Li3Rh2Sn3 (#160) by r²SCAN => volume 16 Å³ per atom
Ag6NiF12 (#148) by r²SCAN => volume 14 Å³ per atom
Na6TeO6 (#14) by r²SCAN => volume 12 Å³ per atom
BaB2S4 (#9) by r²SCAN => volume 22 Å³ per atom; vs experiment: volume 20.99 Å³/atom (diffraction)
Ti3Se (#82) by r²SCAN => volume 16 Å³ per atom
CuZn2AlSe4 (Cm) by r²SCAN => volume 22 Å³ per atom
RbLiPbO3 (#63) by r²SCAN+rVV10 => volume 15 Å³ per atom
Li2PtAl (#216) by r²SCAN => volume 14 Å³ per atom; vs experiment: volume 13.47 Å³/atom (diffraction)
CaSeO3 (#14) by r²SCAN => volume 14 Å³ per atom
Sc5As4Te (#166) by r²SCAN => volume 21 Å³ per atom
C2H9P2O6N (#2) by r²SCAN+rVV10 => volume 9 Å³ per atom; vs experiment: volume 9.01 Å³/atom (296 K, diffraction)
LiAlSi3O8 (#2) by r²SCAN => volume 12 Å³ per atom
LiBaAgAs2 (#119) by r²SCAN => volume 23 Å³ per atom
ZrTaSb (#62) by r²SCAN => volume 21 Å³ per atom
LaMnRhSi2 (I-4m2) by r²SCAN => volume 18 Å³ per atom
ZrCo2Si2 (#139) by r²SCAN => volume 13 Å³ per atom